Simulation summary

At the r²SCAN level, Ca2HgTeO6 [P-1] shows a bulk modulus of 82 GPa. According to r²SCAN, CoWB [P$\bar{6}$2m] has a bulk modulus of 334 GPa. According to r2SCAN+rVV10, AsHBrCl$_7$ [P$\bar{1}$] has a heat of formation of -0.50 eV atom⁻¹. At the r²SCAN level, TiTa3SiB [Aem2] shows a heat of formation of -0.59 eV atom⁻¹. At the r2SCAN+U+rVV10 level, CrTlF$_3$ [P3$_1$21] shows an average volume per atom of 14.9 Å^3/atom. According to r2SCAN+rVV10, Te4Se5 [P3m1] has a heat of formation of 0.01 eV atom⁻¹. At the r²SCAN level, Ni$_6$Mg$_3$SiB$_2$ [R$\bar{3}$m] shows a magnetization M of 0.00 Bohr magnetons per atom. Experiment gives CuFeS2 (I-42d) a smallest direct gap of 0.76 eV (film, spectroscopic ellipsometry). According to r²SCAN, copper iron sulfide (CuFeS$_2$) [P$\bar{1}$] has a calculated E$_g$ (direct) of 0.74 eV.